Compound & Space group & System & Method & V/N [Å3/atom] & experimental value \\
\hline
ScAgTe2 & P-3m1 & - & HSE06+D3 & 26 & - \\
Rb₃SbTe₃ & #160 & - & HSE & 44 & - \\
CdRhNiHg & #216 & - & HISS & 16 & - \\
HfZrGe₂O₈ & #82 & - & PET-OMAD-S (machine-learned potential) & 10 & - \\
RbLiZrF₆ & #149 & - & HSE & 18 & - \\
NiAs-type BaO & - & P63/mmc starting geometry & r²SCAN & 21 & - \\
MgPb2SnTe4 & C2/m & at 3 GPa & MACE-MPA-0 (machine-learned potential) & 30 & - \\
SnSiGe2 & Pmn21 & - & LDA & 24 & - \\
Li₇O₂I₃ & #139 & - & r²SCAN & 17 & - \\
Sr₄Ir₄TlCdSi₂ & #107 & - & r2SCAN+SOC & 24 & - \\
delafossite CuGaO₂ & - & (101̄0) in-plane biaxial strain of -0.5% & LDA & 11 & unstrained CuGaO2 (R-3m): volume 11.32 Å³/atom (diffraction) \\
AlSiSe & #166 & - & r2SCAN+rVV10 & 23 & - \\
ZrV₂Ga₄ & #139 & - & LDA & 15 & - \\
Sr₂Sc₃InO₈ & #8 & (100) in-plane biaxial strain of +1.5% & HSE & 13 & - \\
Ba4PbO5 & I4 & +1% biaxial strain in the (001) plane & GGA-PBEsol & 20 & - \\
LiAgCu & #156 & - & rMS-RPBEl & 15 & - \\